Compound, Space group, System, Theory, Result, measured
Li2SiO3, Cmc21, -, PET-OMAD-S (machine-learned potential), VRH shear modulus G 50.84 GPa; Hill Young's modulus E_H 124.9 GPa; Poisson's ratio (Voigt–Reuss–Hill average) 0.228; polycrystalline longitudinal sound velocity 7.545 km s⁻¹; transverse elastic wave velocity in the polycrystal 4.476 km s⁻¹; Debye temperature derived from elastic moduli 689.4 K, -
TaNbMo, "P3m1, No. 156", -, PET-OMat-S (machine-learned potential), VRH shear modulus G 51.15 GPa; Hill Young's modulus E_H 141.5 GPa; elastic modulus C11 272.2 GPa; elastic modulus C12 174.5 GPa; elastic modulus C13 172.7 GPa; elastic modulus C33 238.9 GPa, -
ordered Ge0.375Si0.625, "P-4m2, No. 115", -, DFT (PBEsol), VRH shear modulus G 58.60 GPa; Hill Young's modulus E_H 142.8 GPa; elastic modulus C11 170.9 GPa; elastic modulus C12 27.96 GPa; elastic modulus C13 55.08 GPa, -
TiTa2NbC4, "I-4m2, No. 119", -, PET-OMAD-S (machine-learned potential), VRH shear modulus G 159.0 GPa; Hill Young's modulus E_H 401.3 GPa; elastic modulus C11 607.5 GPa; elastic modulus C12 121.4 GPa; elastic modulus C13 119.4 GPa; elastic modulus C33 595.5 GPa, -
MgO, "Fm-3m, No. 225", -, DFT (PBEsol), VRH shear modulus G 124.9 GPa; Hill Young's modulus E_H 296.4 GPa; elastic modulus C11 292.0 GPa; elastic modulus C12 90.36 GPa; elastic modulus C44 144.2 GPa, "shear modulus 128 GPa, Young's modulus 310 GPa (ceramic, 298 K), C11 293 GPa (cubic, single crystal, 298 K), C12 93 GPa (periclase, single crystal, 298 K), C44 148 GPa (single crystal, 293 K, ultrasonic)"
half-Heusler NbCoSb, -, -, PET-OMAD-S (machine-learned potential), VRH shear modulus G 47.09 GPa; Hill Young's modulus E_H 128.2 GPa; elastic modulus C11 245.3 GPa; elastic modulus C12 108.7 GPa; elastic modulus C44 36.58 GPa; Poisson's ratio (Voigt–Reuss–Hill average) 0.361, -
alpha-GeTe, R3m, -0.75% biaxial strain in the (0001) plane, DFT (PBEsol), VRH shear modulus G 34.90 GPa; Hill Young's modulus E_H 83.37 GPa; elastic modulus C11 110.2 GPa; elastic modulus C12 20.77 GPa; elastic modulus C13 26.70 GPa, "unstrained GeTe (R3m): shear modulus 20 GPa (resonant ultrasound spectroscopy at room temperature); unstrained GeTe (rhombohedral, R3m): Young's modulus 58.5 GPa (ceramic, 300 K, derived from ultrasonic sound velocities)"
Na2O, Fm-3m, at 2.5 GPa, DFT (PBEsol), VRH shear modulus G 35.59 GPa; Hill Young's modulus E_H 89.09 GPa; elastic modulus C11 120.8 GPa; elastic modulus C12 29.25 GPa; elastic modulus C44 30.05 GPa, -
BaAuSb, "P6_3/mmc, No. 194", -, PET-OMAD-S (machine-learned potential), VRH shear modulus G 27.41 GPa; Hill Young's modulus E_H 69.25 GPa; elastic modulus C11 112.0 GPa; elastic modulus C12 44.33 GPa; elastic modulus C13 26.40 GPa; elastic modulus C33 55.06 GPa, -
wurtzite CdTe, -, P = 3 GPa, DFT (PBEsol), VRH shear modulus G 11.91 GPa; Hill Young's modulus E_H 33.33 GPa; elastic modulus C11 71.57 GPa; elastic modulus C12 49.51 GPa; elastic modulus C13 42.47 GPa, "CdTe (F-43m) at ambient pressure: shear modulus 14.2 GPa; CdTe (zincblende, F-43m) at ambient pressure: Young's modulus 37 GPa"
wurtzite InN, P63mc, +3% biaxial strain in the (0001) plane, DFT (PBEsol), VRH shear modulus G 53.79 GPa; Hill Young's modulus E_H 139.3 GPa; elastic modulus C11 193.2 GPa; elastic modulus C12 81.17 GPa; elastic modulus C13 75.34 GPa; elastic modulus C33 170.7 GPa, "InN (P63mc): C11 225 GPa (film, grazing-incidence inelastic x-ray scattering), C13 108 GPa (film, grazing-incidence inelastic x-ray scattering), C33 265 GPa (film, grazing-incidence inelastic x-ray scattering); unstrained InN (P63mc): C12 104 GPa (298 K)"
KYO2, "R-3m, No. 166", fixed KLaO2 cell, DFT (PBEsol), VRH shear modulus G 36.51 GPa; Hill Young's modulus E_H 85.42 GPa; elastic modulus C11 123.7 GPa; elastic modulus C12 21.70 GPa; elastic modulus C13 6.63 GPa, -